Calculated properties

When Ge1 O4 Sn2 Zn1 in Cm, no. 8 is calculated with HSE06@PBE, the computed band gap is 2.07 eV.
We ran GW (G0W0@PBE) on germanium(II) sulfide in R3m, no. 160 (+1.5% isotropic strain within the (0001) plane) (remark: doubtful: the step to a band edge, which was taken from another method's bands, may not hold here) and found that its computed band gap is 0.20 eV. When unstrained GeS (orthorhombic layered, Pnma) is measured, the band gap is 1.69 eV (80 K, optical absorption).
When ordered Sn$_{0.5}$Ge$_{0.5}$Se in Pmc2$_{1}$, no. 26 is calculated with GW (G0W0@PBEsol), the computed band gap is 0.84 eV.
When YTaO4 in P-4m2 is calculated with HSE, the computed band gap is 3.99 eV. When YTaO4 (phase not stated) is measured, the optical gap is 5.0 eV (luminescence excitation spectrum).
When TiSnS4 in P3m1 (-2.25% uniaxial strain along [11-20]) is calculated with GW (G0W0@PBE), the computed band gap is 1.09 eV.
When β-quartz germanium oxide is calculated with GLLB-SC, the computed band gap is 6.05 eV. In experiments on GeO2 (amorphous), the optical gap is 5.6 eV (absorption edge, fused glass).
We ran GGA-PBE on Ge3 S2 Se1 in I4/mmm, no. 139 and found that its computed band gap is 0.00 eV.
We ran mBJ on In2Al8P5Sb5 in Cm (+1.5% uniaxial strain along [010]) and found that its computed band gap is 1.13 eV.
We ran optB88-vdW on ordered HfS$_{1.5}$Te$_{0.5}$ in P3m1, no. 156 and found that its computed band gap is 0.00 eV.
We ran GW (G0W0@PBE) on cadmium(II) telluride and found that its computed band gap is 1.45 eV. Experimentally, it has a band gap of 1.5 eV (bulk).
When ordered W$_{0.5}$Mo$_{0.5}$S$_{2}$ in C2/m, no. 12 (6 GPa) is calculated with HSEsol, the computed band gap is 0.93 eV. As measured, W0.5Mo0.5S2 (alloy, P63/mmc) at ambient pressure has a band gap of 1.4 eV (photoluminescence at ambient conditions).
When ordered Zr$_{0.25}$Hf$_{0.75}$Si in Pc, no. 7 is calculated with r²SCAN, the computed band gap is 0.00 eV.
We ran PW91 on Na1 O2 S1 Ta1 in P4/mmm, no. 123 (+1% isotropic strain within the (110) plane) and found that its computed band gap is 1.23 eV.
When Cu3 Li4 Nb1 O8 in C2/m, no. 12 is calculated with GGA-PBEsol, the computed band gap is 0.00 eV.
When LaY2AlO6 in Pmn21 is calculated with GGA-PBEsol, the computed band gap is 3.66 eV.
When Se4 Ta1 W1 in Pmmn, no. 59 (uniaxial [001] strain of +2%) is calculated with DFT-LDA, the computed band gap is 0.00 eV.
We ran DFT-LDA on Ag1 Br2 Cu1 in R3m, no. 160 (uniaxial [0001] strain of -3%, laterally clamped) and found that its computed band gap is 0.29 eV.
We ran DFT-LDA on rhombohedral silver bismuth diselenide and found that its computed band gap is 0.00 eV. Experiment gives AgBiSe2 (P-3m1) a band gap of 0.6 eV (at an unstated temperature).
We ran HSEsol on TaNbP2 in Imm2 (+3% biaxial strain in the (100) plane) and found that its computed band gap is 0.00 eV.
We ran WC on Hg6 S1 Te5 in Cm, no. 8 and found that its computed band gap is 0.00 eV.
We ran GGA-PBEsol on LiGaTe2 in R-3m (on the lattice of InGaTe2) and found that its computed band gap is 0.00 eV. Experimentally, unstrained LiGaTe2 (I-42d) has a band gap of 2.41 eV.
When Li2 Nb1 O6 Ta1 in Pmm2, no. 25 is calculated with PBE0@PBE, the computed band gap is 4.51 eV.
When Fe1 Ni5 Pd1 Re1 in P4/mmm, no. 123 is calculated with GGA-PBEsol, the computed band gap is 0.00 eV.
When a sheet of Bi2Te2Se is calculated with GGA-PBE, the computed band gap is 1.01 eV.